Simulation summary

LDA gives the neutral oxygen interstitial in In₂GaPAs₂ (P4̄m2) (24-atom simulation cell, with respect to the elemental phases) (remark: doubtful: it includes the strain energy of another functional's geometry) an energy of formation of -2.11 eV.

r2SCAN predicts that the MgCdSe₂(112̄0) surface (R3m) (8.5-Å-thick slab) has a calculated smallest direct gap of 2.499 eV.

rVV10 gives bromine on the selenium site (next to 3 W) in TaWS₂Se₂ (P3m1) (1-in-8 replacement) (remark: doubtful: the cell isn't fully relaxed) a N(E) within ~0.4 eV of EF of 0.454 states/eV per atom.

r2SCAN predicts that hafnium on the arsenic site (next to 3 Se and 3 Te) in As₃SbSe₃Te₃ (P1) (1-in-9 replacement) (remark: doubtful: it includes the strain energy of another functional's geometry) has a substitution energy of -2.99 eV.

r²SCAN+SOC predicts that a freestanding sheet of WMoTe₄ (Pmn2₁) (1 layer thick) has a work function φ of 4.48 eV.

TPSS predicts that a neutral N vacancy (site 3 of 4) in Ge3Si3N8 (C2) (28-atom cell) (remark: doubtful) has a net spin magnetisation per cell of 1 μB.

MACE-MPA-0+D3(BJ) (machine-learned potential) predicts that the (100) surface of GaAlP2 (Pmn21) (7.7 Å film) has an E_surf of 0.97 J m⁻².

BLYP predicts that the PtSi₄(101) surface (P4/nbm) (5.4-Å-thick slab) (remark: doubtful: it includes the strain energy of another functional's geometry) has an E_surf of 0.23 J m⁻².

In the lab, bulk Ti3O5 (C2/m) shows a band gap of 0.3 eV (single crystal, 295 K, onset of optical conductivity from polarized reflectivity). r2SCAN predicts that the pseudobrookite-type trititanium pentoxide(001) surface (9.9-Å-thick slab) has a calculated electronic band gap of 0.00 eV.

In the lab, HfSi (Pnma) shows a volume of 16.97 Å³/atom (diffraction). SevenNet-0 (machine-learned potential) gives FeB-type hafnium monosilicide an average volume per atom of 17.2 Å^3/atom.

HSE06 predicts that gold on the zinc site (next to 3 S and 1 Se) in CdZn₂S₂Se (P3m1) (1-in-8 replacement) (remark: doubtful) has a net spin magnetisation per cell of 0.021 μB and a largest atomic spin magnetic moment of 0.002 μB.

EAM (force field) predicts that the fcc ruthenium(001) surface (16.9-Å-thick slab) has an E_surf of 2.87 J m⁻².